Computed values

With SevenNet-l3i5 (machine-learned potential), we obtain for a neutral C interstitial in Si3CGe2 [P3m1] (24-atom cell, from the pure elements) a formation enthalpy of 0.81 eV.
With PBEsol, we obtain for Al_Ga in YSc2Ga2N5 [R-3m, no. 166] (1 in 6) a cell length a of 3.173 Å, a c of 37.76 Å, an average of the 6 shortest interatomic distances from the doping site of 2.130 Å and a relative variation of the volume per atom of -0.608 %.
Calculations on a neutral Ir-on-Au antisite in IrAuAg2 [Pmm2] (32-atom cell) with PBE yield a density of states N(E) averaged over approximately EF ± 0.4 eV of 0.690 states/eV per atom.
With r²SCAN, we obtain for the (10-10) surface of lithium-intercalated graphite (LiC6) (11.2 Å film) (remark: doubtful: it includes the strain energy of another functional's geometry) a γ_surf of 4.01 J/m².
With PBEsol, we obtain for 2H delafossite CuInO2(11-20) surface (5.0 Å film) an ionization energy of 4.62 eV.
With r²SCAN, we obtain for the (010) surface of SnSiGe [Cm] (4.2 Å film, hydrogen-capped) an electron affinity χ of 3.01 eV.
Calculations on Sn2Ge3Si7 [Cm] with SevenNet-l3i5 (machine-learned potential) yield a G_Hill of 32.70 GPa and an E_Hill of 83.76 GPa.
Calculations on InSbSe3 [R3m] with PET-OMAD-S+D3(BJ) (machine-learned potential) yield an E_f of -0.37 eV per atom.
Calculations on LaLuY2O6 [Cm, no. 8] with PBEsol (remark: doubtful) yield a hole effective mass (harmonic mean over directions) of 1.083 m_e.
When unstrained Li2SrGeS4 (I-42m) is measured, the optical gap is 3.75 eV (at an unstated temperature, from the absorption edge). Calculations on Li2SrGeS4 [I-42m, no. 121] (under +0.8% of biaxial strain in the (001) plane) with PBE yield a computed widest DOS gap near the Fermi level EF of 2.097 eV and a computed energy gap between occupied and unoccupied states of 2.097 eV.
Calculations on LaMnSi2(001) surface [Cmcm, no. 63] (6.0 Å film) with RPBE yield a net magnetization of 0.65 μ_B/atom.
With PET-OMAD-S (machine-learned potential), we obtain for WSiC2(11-20) surface [R3m, no. 160] (7.8 Å film) a γ_surf of 2.24 J/m².
With PET-OMAD-S (machine-learned potential), we obtain for a sheet of PdTa2S6 an E_f of -0.91 eV per atom.
With MS2, we obtain for InGaAlP3(010) surface [Cm, no. 8] (4.0 Å film) an electron affinity χ of 3.64 eV.
With HSE06@PBE, we obtain for Rb2O(10-11) surface [R-3m, no. 166] (7.3 Å film) a computed min. direct gap of 1.731 eV.
With PBE0, we obtain for V_P (q = 0) (site 5 of 6) in In3Ga2AlP6 [P3m1, no. 156] (36-atom cell) a computed energy gap between occupied and unoccupied states of 0.000 eV and a highest spin moment of any atom of 0.167 μ_B.
Experiment gives As2Se3 (C2/m) a = 13.37, b = 3.73, c = 9.31 Å (powder, diffraction, on the paper's own axes). Experiment gives As2Se3 (amorphous) a density of 4.62 g/cm³ (bulk glass). With r2SCAN+D3(BJ), we obtain for As2Se3 [C2/m] a cell length a of 13.62 Å, a b lattice parameter of 3.730 Å, a c of 9.472 Å, a ρ_calc of 5.357 g/cm³, an avg. NN distance rNN of 2.483 Å and a lattice parameter β (conventional cell) of 94.91 °.
Calculations on the (001) surface of Co4Cu [Immm] (6.1 Å film) with MEAM (force field) yield a γ_surf of 2.03 J/m².
With PBE, we obtain for ordered Ga0.75Al0.25N(11-20) surface [P3m1, no. 156] (6.4 Å film) a γ_surf of 1.74 J/m².
With LDA, we obtain for a 2D sheet of Bi2SSe2 [R-3m, no. 166] (3 layers) a cleaving energy of 0.27 J/m².
With AM05, we obtain for the (100) surface of RbMnTe2 [I-4m2] (8.6 Å film) a density of states N(E) averaged over approximately EF ± 0.2 eV of 0.399 states/eV per atom, a degree of spin polarisation around EF of 59.16 % and a highest spin moment of any atom of 4.207 μ_B.
Calculations on C_i (q = 0) in Sc6CdIn [P-6m2, no. 187] (24-atom cell) with AM05 (remark: doubtful) yield a density of states N(E) averaged over approximately EF ± 0.4 eV of 1.155 states/eV per atom.
In experiments on K6MnSe4 (P63mc), a = 10.263, c = 7.885 Å (diffraction). With PBEsol, we obtain for K6MnSe4 [P63mc] a cell length a of 10.14 Å and a c of 7.870 Å.
Calculations on rock-salt RbH(110) surface [Fm-3m, no. 225] (8.4 Å film) with revPBE+D3(BJ) yield an ionization energy of 2.73 eV.
Calculations on a (100) slab of MoO2 (about 9 Å thick, with Se for the outermost O) with PW91 yield a work function of 4.97 eV.
Calculations on V_W (q = 0) in hexagonal WSi2 (27-atom cell, W-rich) with optB88-vdW (remark: doubtful: it includes the strain energy of another functional's geometry) yield a formation enthalpy of 1.44 eV.
Calculations on HgZnSSe(11-20) surface [P3m1, no. 156] (8.0 Å film) with PBEsol yield an ionization energy of 5.66 eV.
With r²SCAN, we obtain for a (10-10) slab of MnSb (about 10 Å thick, with As for the outermost Sb) a work function of 4.71 eV.
Calculations on V_N (q = 0) in Ge2SiN4 [I-42d, no. 122] (28-atom cell) with PBE+D3(BJ) yield a net spin magnetic moment per cell of 0.998 μ_B and a highest spin moment of any atom of 0.417 μ_B.
Calculations on M-YTaO4(010) surface [C2/c, no. 15] (11.1 Å film) with SevenNet-l3i5+D3(BJ) (machine-learned potential) yield a γ_surf of 1.56 J/m².
Calculations on V_N (q = 0) (site 1 of 2) in ZrTiN2O [Cc, no. 9] (30-atom cell) with r²SCAN yield a net spin magnetic moment per cell of 1 μ_B and a highest spin moment of any atom of 0.302 μ_B.
With PBEsol, we obtain for Mg4InSb(11-20) surface [R-3m, no. 166] (4.8 Å film) an ionization energy of 3.68 eV.